SevenNet-0 (machine-learned potential) gives Hf3ZrAl12 (Amm2) a B0 of 102 GPa. PET-OMat-S (machine-learned potential) predicts that a (100) slab of marcasite-type nickel diantimonide (d_slab = 7.8 Å) has a surface energy per unit area of 0.9 J/m2. GGA-PBE predicts that the (110) surface of Ta2NbC2Si (I4mm) (4.4 Å film) has a DOS within ~0.2 eV of EF of 0.564 states/eV per atom. optB86b-vdW gives a sheet of TaReS4 (Pm) (2 layers) (remark: doubtful) a VBM depth below vacuum of 5.5 eV. HSE06@PBE predicts that a (101) slab of rutile germanium(IV) oxide (P4_2/mnm) (d_slab = 9.7 Å) has a VBM depth below vacuum of 8.8 eV. HSE06@PBE gives a (010) slab of Ga3AlN4 (Cm) (d_slab = 4.7 Å) a VBM depth below vacuum of 6.3 eV. GGA-PBEsol gives calcium at the barium position in BaSrPt2As2 (P-3m1) (substitution level 1/4) a lattice parameter along the a axis of 4.252 Å, a lattice constant c of 9.143 Å, an avg. dopant–NN distance (12 neighbors) of 3.364 Å and a relative variation of the volume per atom of -1.847 %. GGA-PBEsol gives copper (Fm-3m) a cell volume per atom of 11 Å^3/atom. Experiment gives it a volume of 11.50 Å³/atom (diffraction). rev-vdW-DF2 predicts that a freestanding sheet of Pb3SO6 (P2_1/m) (1 layer thick) has an average nearest-neighbor distance ⟨dNN⟩ of 1.900 Å, a separation of the outermost nuclei along the surface normal of 6.434 Å, a lattice parameter along the a axis of 5.796 Å and a cell length b of 7.179 Å. GGA-PBEsol gives a (010) slab of calcium difluoride (Pmc2_1) (d_slab = 8.3 Å) a computed lowest direct band-gap energy E_dir of 5.727 eV. In the lab, bulk CaF2 (Fm-3m) shows a smallest direct gap of 12.1 eV (far-UV reflectance). LDA predicts that zinc at the gold position in Ni7Au (Fm-3m) (substitution level 1/4) has a DOS within ~0.4 eV of EF of 1.521 states/eV per atom and a maximum local spin moment of 0.611 μB. GGA-PBE predicts that titanium orthosilicate (Cmmm) (remark: doubtful) has an average ε∞ of 5.741. GGA-PBE gives a neutral S-on-Mo antisite in a sheet of MoS2 (36-atom cell) a conduction band minimum below the vacuum level of 5.0 eV. r²SCAN gives antimony at the niobium position in niobium monohydride (I4/mmm) (substitution level 1/16) a DOS within ~0.4 eV of EF of 0.464 states/eV per atom. RPBE predicts that Sb substituting for Pb in PbSi2N4 (I-42d) (1 in 4) has a computed largest Eg near the Fermi energy of 0.599 eV and a computed occupied-unoccupied gap of 0.000 eV. r²SCAN gives Sn2Sb2SeTe4 (Cm) a cell volume per atom of 33 Å^3/atom.